DFT results

In experiments on Cs4Ge(P2Se6)2 (Pca21), the volume is 32.01 Å³/atom (293 K, diffraction). When Cs4Ge(P2Se6)2 in Pca21, orthorhombic is calculated with HSEsol, the average volume per atom is 32.9 Å³ per atom.
Experiment gives KTaO3 (Pm-3m) a volume of 12.69 Å³/atom (298 K, diffraction). We ran RPBE on cubic KTO and found that its average volume per atom is 13.3 Å³ per atom.
We ran rVV10 on C15 LaRu2 and found that its formation energy per atom is -0.11 eV per atom.
As measured, K3Ta2AsS11 (Cc) has an optical gap of 2.21 eV (powder, electronic absorption spectroscopy). When K3Ta2AsS11 in Cc is calculated with PBE0, the theoretical band gap is 3.54 eV.
We ran RPBE on HgCdSBr in Cmmm and found that its formation energy per atom is -0.46 eV per atom.
In the lab, Co2MnSi (Fm-3m) shows a formation enthalpy of -169 kJ/mol (at 298 K, by direct synthesis calorimetry). We ran vdW-DF-cx on full-Heusler Co2MnSi and found that its formation energy per atom is -0.45 eV per atom.
In the lab, FeF2 (P42/mnm) shows a bulk modulus of 100 GPa (rutile, single crystal, 298 K, isothermal, high-pressure X-ray diffraction). We ran r²SCAN on rutile ferrous fluoride in P42/mnm, tetragonal and found that its bulk modulus K is 112 GPa.
In the lab, Cs2ZnGe3S8 (P21/c) shows a volume of 27.55 Å³/atom (293 K, diffraction). We ran PBE on Cs2ZnGe3S8 in P21/c, monoclinic and found that its average volume per atom is 31.0 Å³ per atom.
When HfN (Fm-3m) is measured, the formation enthalpy is -88.2 kcal/mol (B1, 298 K). When rock-salt HfN in Fm-3m is calculated with SCAN, the formation energy per atom is -1.85 eV per atom.
In experiments on CuBr (F-43m), the volume is 23.03 Å³/atom (diffraction). We ran PBEsol on gamma-cuprous bromide and found that its average volume per atom is 21.8 Å³ per atom.
When rock salt manganese monoxide is calculated with r²SCAN (remark: in its own antiferromagnetic order), the magnetic moment is 0.00 μ_B/atom.
In experiments on Li2B4O7 (I41cd), the optical gap is 7.3 eV (absorption edge). When Li2B4O7 in I41cd is calculated with r2SCAN0, the theoretical Eg^dir is 8.99 eV.
When NaCl (Fm-3m) is measured, the band gap is 8.4 eV (rocksalt, 80 K, direct, Γ15(3/2)-Γ1 interband threshold, optical absorption). We ran LC-ωPBE on halite (table salt) (geometry optimized with r2SCAN) and found that its theoretical Eg^dir is 12.00 eV.
We ran BEEF-vdW on rock salt titanium mononitride (remark: the same as without the splitting, since it is a metal in BEEF-vdW) and found that its top Γ-point phonon frequency ν_max with the long-range dipole-dipole (LO-TO) correction is 504 cm^-1.
Experimentally, TaCl3 (phase not stated) has a formation enthalpy of -130.5 kcal/mol, or -1.415 eV/atom (298 K). We ran B3LYP on tantalum trichloride in C2/m, monoclinic (remark: it relaxed far from the starting structure) and found that its formation energy per atom is -1.38 eV per atom.
We ran BEEF-vdW on CaFe4Sb12 in Im-3 and found that its m_spin(Fe) is 0.69 Bohr magnetons.
Experimentally, BeAl6O10 (phase not stated) has a formation enthalpy of -1342.6 kcal/mol (298 K). We ran revTPSS on BeAl6O10 in P21/c and found that its formation energy per atom is -3.05 eV per atom.
In experiments on Sr(OH)2 (Pnma), the formation enthalpy is -959 kJ/mol (298 K). When Sr(OH)2 in Pnma is calculated with MS2, the formation energy per atom is -1.84 eV per atom.
When Y5Sn3 in P63/mcm, hexagonal is calculated with revPBE+D3, the magnetic moment is 0.00 μ_B/atom.
When inverse spinel cobalt gallate in Imma, orthorhombic is calculated with r2SCAN+D4, the m_spin(Co) is 2.53 Bohr magnetons.
We ran SCAN on L21 Pd2TiIn and found that its m_spin(Ti) is 0.00 Bohr magnetons.
Experimentally, InP (F-43m) has a longitudinal speed of sound of 5.13 km/s (zincblende, 300 K), a transverse speed of sound of 3.08 km/s and a Debye temperature of 321 K. When ZB indium(III) phosphide is calculated with revTPSS, the longitudinal elastic wave velocity is 4.70 km/s, the vT is 2.54 km/s and the Debye temperature is 283 K.
We ran r2SCAN+rVV10, corrected for spin-orbit coupling on Re2Al in I4/mmm, tetragonal and found that its formation energy per atom is -0.25 eV per atom.
Experiment gives RuS2 (Pa-3) a smallest direct gap of 1.85 eV. We ran PBE0 on pyrite-type ruthenium disulphide and found that its theoretical Eg^dir is 3.16 eV.
As measured, La3LuSe6 (Pnnm) has a volume of 26.68 Å³/atom (193 K, diffraction). We ran B3LYP on La3LuSe6 in Pnnm, orthorhombic and found that its average volume per atom is 28.7 Å³ per atom.
Experimentally, ScCo2 (Fd-3m) has a formation enthalpy of -97.5 kJ/mol (give or take 0.022, by direct synthesis calorimetry). We ran PBEsol on ScCo2 in Fd-3m and found that its formation energy per atom is -0.37 eV per atom.
Experiment gives Bi2O2Se (I4/mmm) a = 3.891, c = 12.213 Å (diffraction). When bismuth oxyselenide in I4/mmm, tetragonal is calculated with revPBE+D3, the cell length a is 3.881 angstrom and the lattice constant c is 12.114 angstrom.
When gamma'-Bi2MoO6 is calculated with BLYP (remark: it relaxed far from the starting structure), the formation energy per atom is -1.71 eV per atom.
When DyCuGe in P63mc, hexagonal is calculated with r2SCAN+rVV10, the longitudinal elastic wave velocity is 4.48 km/s, the vT is 2.61 km/s and the Debye temperature is 322 K.
In the lab, V4O7 (P-1) shows a = 5.504 Å (four-circle X-ray diffraction, on the paper's own axes). We ran vdW-DF3-opt2 on tetravanadium heptoxide in P-1, triclinic and found that its cell length a is 5.505 angstrom, its unit cell dimension b is 6.756 angstrom, its lattice constant c is 6.999 angstrom, its unit cell angle ∠(b, c) is 64.42 degrees, its β angle is 70.68 degrees and its lattice angle γ is 75.20 degrees.
When Tm (P63/mmc) is measured, the longitudinal speed of sound is 3.009 km/s (293 K), the transverse speed of sound is 1.77 km/s and the Debye temperature is 200 K (low-temperature limit). We ran r2SCAN+D4 on hcp Tm in P63/mmc and found that its longitudinal elastic wave velocity is 3.13 km/s, its vT is 1.90 km/s and its Debye temperature is 200 K.
When KSbSe2 in P-1 (on the r2SCAN+rVV10 structure) is calculated with LAK, the theoretical Eg^dir is 1.86 eV.